How well do first-principles methods describe Re3N (P-6m2)?

### Lattice constant a
| source | value | notes |
|---|---|---|
| GGA-PBEsol | 2.803 Å | calculated |
| r²SCAN | 2.814 Å | calculated |
| experiment | 2.811 Å | - |

### Bulk modulus
| source | value | notes |
|---|---|---|
| the RPA on the bulk modulus (on r2SCAN's orbitals) | 393 GPa | calculated |
| r²SCAN | 417 GPa | calculated |
| r2SCAN+rVV10 | 425 GPa | calculated |
| experiment | 395 GPa | hexagonal, powder, experimental bulk modulus from cited work |

### Lattice constant c
| source | value | notes |
|---|---|---|
| r²SCAN | 7.122 Å | calculated |
| GGA-PBEsol | 7.108 Å | calculated |
| experiment | 7.154 Å | - |